At the HISS level, HgCr2O4 (I41/amd) (-3% biaxial strain in the (100) plane) shows a computed minimum vertical band gap of 3.840 eV and a highest spin moment of any atom of 2.478 μ_B. When HgCr2O4 (Fd-3m) is measured, the ordered moment is 1.74 μB (for Cr, assuming a single magnetic phase, at a low temperature, by neutron diffraction, on a polycrystal).

At the MS-PBEl level, Hf3NbSe8 (P-6m2) shows a computed E_gap of 0.00 eV.

At the r2SCAN+rVV10 level, HfMoSn2Se8 (C2/m) (-0.75% biaxial strain in the (010) plane) shows an atomic volume of 24.8 Å³/atom.

According to r2SCAN, FeAu (R-3m) (remark: doubtful) has a Fermi-surface average of vF of 4.253 10⁵ m/s.

According to HSE06, ZrTi3Pd4In2Sb2 (C2) has a CBM effective mass of 0.62 m_e.

According to LDA, 2H-niobium disulfide (P63/mmc) (under uniaxial strain of +0.75% in the [1-100] direction) has an atomic volume of 17.6 Å³/atom.

According to r2SCAN, Ag8Fe (I4/mmm) (remark: not the ground state) has a formation energy per atom of 0.14 eV/atom.

At the PBEsol+DMFT level, D019 MoCo3 (-0.5% biaxial strain parallel to (0001)) shows a long-time d-shell moment in the paramagnet (maximum over sites) of 0.229 μ_B, a maximum short-time (τ = 0) d-shell moment of 1.763 μ_B and a m*/m_band of 1.519.

According to vdW-DF2, C4H12Br6O4Ta2 (P-1) has an atomic volume of 15.8 Å³/atom. When C4H12Br6O4Ta2 (P-1) is measured, the volume is 14.38 Å³/atom (100 K, diffraction).

According to r2SCAN, YZrPt6 (P4/mmm) has a computed E_gap of 0.00 eV.

At the HSE06+D3(BJ) level, C4H10N2O4 (P212121) (under 8 GPa) shows a lowest zone-center optical phonon frequency (negative if imaginary) of 52.41 1/cm.

According to r2SCAN, ordered Mg0.5Zn0.5O (Cm) (+1.6% biaxial strain parallel to (001)) has an atomic volume of 12.0 Å³/atom.

According to SevenNet-l3i5 (machine-learned potential), Ga4AlN2As3 (R3m) (+1% uniaxial strain along [1-100]) has an energy relative to the unstrained structure of 0.325 meV/atom and a uniaxial tensile stress (negative in compression) of 0.545 GPa.

According to SevenNet-l3i5 (machine-learned potential), LaPtGe2 (Cmcm) (under uniaxial strain of +1.2% in the [010] direction) has an energy relative to the unstrained structure of 0.683 meV/atom and a uniaxial tensile stress (negative in compression) of 0.844 GPa.

At the PET-MAD-S 1.6 (machine-learned potential) level, platinum (R-3m) (+1% biaxial strain parallel to (0001)) shows an atomic volume of 15.6 Å³/atom. In experiments on unstrained Pt (Fm-3m), the volume is 15.08 Å³/atom (diffraction).

According to PET-OMat-S (machine-learned potential), Zr5Cu2Zn (I4/mmm) has a bulk modulus B of 97 GPa.

According to HSE06, ordered Ta0.5Nb0.5C (P-6m2) has an atomic volume of 11.0 Å³/atom.

According to MACE-MPA-0 (machine-learned potential), La2Pt8NiPd (P6/mmm) has a bulk modulus B of 173 GPa.

At the MACE-MPA-0 (machine-learned potential) level, Nd2MnReSn2 (P-4m2) (under 3 GPa) shows an atomic volume of 23.1 Å³/atom.

At the PBEsol level, MnGaAl2 (I4/mmm) shows a DOS within ~0.2 eV of EF of 0.364 states/eV per atom, a Fermi-surface average of vF of 3.936 10⁵ m/s, a spin polarization near the Fermi level of 34.39 %, a highest spin moment of any atom of 1.915 μ_B, a MCA energy (positive for easy-axis anisotropy) of 0.004 meV/atom and a magneto-crystalline anisotropy energy (MAE) per volume (positive values favour an easy axis) of 0.042 MJ/m³.

At the TASK level, C14N2H6SeS (P1) (at 6 GPa) shows a computed E_gap of 1.63 eV.

According to HSE06, TaCoNiGa (P-42m) (remark: doubtful: it includes the strain energy of another functional's geometry) has an E − E(F-43m ordering) of -223.4 meV/atom.

At the HSE06 level, Li2O (Pnma) shows a longest Li bond length in the first coordination shell of 2.063 Å.

At the PBEsol level, Ta4C3P (R-3m) (on the lattice of Zr4C3P) shows a DOS within ~0.2 eV of EF of 0.446 states/eV per atom, a G_Hill of 82.39 GPa, a Hill-averaged Young's modulus of 207.5 GPa, a c11 of 276.6 GPa, a c12 of 57.35 GPa and a c13 of 86.70 GPa.

At the MGGAC level, RuPd3Ge2Si2 (P4mm) shows a total magnetic moment per atom of 0.07 μ_B/atom.

At the r2SCAN+rVV10 level, SiSb4Te7 (P-3m1) (-1.2% biaxial strain in the (0001) plane) shows an energy relative to the unstrained structure of 2.390 meV/atom and a ⟨σ∥⟩ (tension positive) of -1.018 GPa.

According to SevenNet-l3i5 (machine-learned potential), Mg3Ga2O6 (R3m) has a G_Hill of 46.42 GPa, a Hill-averaged Young's modulus of 125.4 GPa, a c11 of 206.2 GPa, a c12 of 133.8 GPa, a c13 of 86.83 GPa and a c33 of 231.4 GPa.

At the HSE06 level, a two-dimensional crystal of ordered SnSe0.5Te0.5 (both in-plane lattice constants changed by +1%) shows a CBM effective mass of 0.17 m_e.

At the vdW-DF-cx level, ScGaWO6 (P-31c) (remark: doubtful: it includes the strain energy of another functional's geometry) shows a formation energy per atom of -2.68 eV/atom.

At the PBEsol level, Ti2RuNiSb2 (I-42d) shows an atomic volume of 17.8 Å³/atom.

According to rev-vdW-DF2, molybdenum diselenide (P-6m2) (under 2 GPa) has a CBM effective mass of 0.54 m_e. As measured, MoSe2 (P63/mmc) has an electron mass of 0.8 m_e (monolayer).

At the MACE-MPA-0+D3(BJ) (machine-learned potential) level, Rb3ReO4 (Imm2) (under uniaxial strain of +1.2% in the [001] direction) (remark: doubtful: it relaxed to a cell whose proportions differ from the given one's by over 8%) shows an atomic volume of 22.3 Å³/atom.